Simulation summary

rocksalt AlN by GGA-PBEsol => compression modulus 265 GPa [experiment: bulk modulus 304 GPa (shock compression equation of state)]
AgHgClBr [P3m1] by PET-OMat-S (machine-learned potential) => ΔH$_f$ -0.36 eV per atom
CuAu-ordered GaSb$_{0.5}$As$_{0.5}$, +0.8% biaxial strain in the (100) plane by GGA-PBEsol => atomic volume 26.0 Å3/atom
PbAu$_2$ [Fd-3m], +2.4% biaxial strain in the (110) plane by r²SCAN => minimum optical phonon frequency ω$_{min}$ at the Γ point (imaginary modes negative) -25.51 cm^-1
CrTiN$_2$ [P3m1] by PET-OMat-S (machine-learned potential) => atomic volume 11.4 Å3/atom
InNbTiC [P6$_3$mc] by r²SCAN => ΔH$_f$ -0.71 eV per atom
GaTe, sheet, -2.4% biaxial strain in its plane by GGA-PBE => VBM depth below vacuum 5.21 eV
ordered Sn$_{0.4}$Ge$_{0.6}$S [C2/m] by PET-OMat-S (machine-learned potential) => compression modulus 46 GPa